First-principles data

stishovite (SiO2) (P42/mnm), neutral O interstitial, 24-atom cell by HSE06@PBE → calculated widest gap near the Fermi level 7.911 eV, calculated gap between filled and empty levels 7.911 eV; vs experiment: undoped SiO2 (P42/mnm): optical gap 8.75 eV (single crystal, 290 K, optical absorption threshold)
NbSe2Br2 (C2/m) by GW (G₀W₀@PBEsol) → calculated band gap 1.23 eV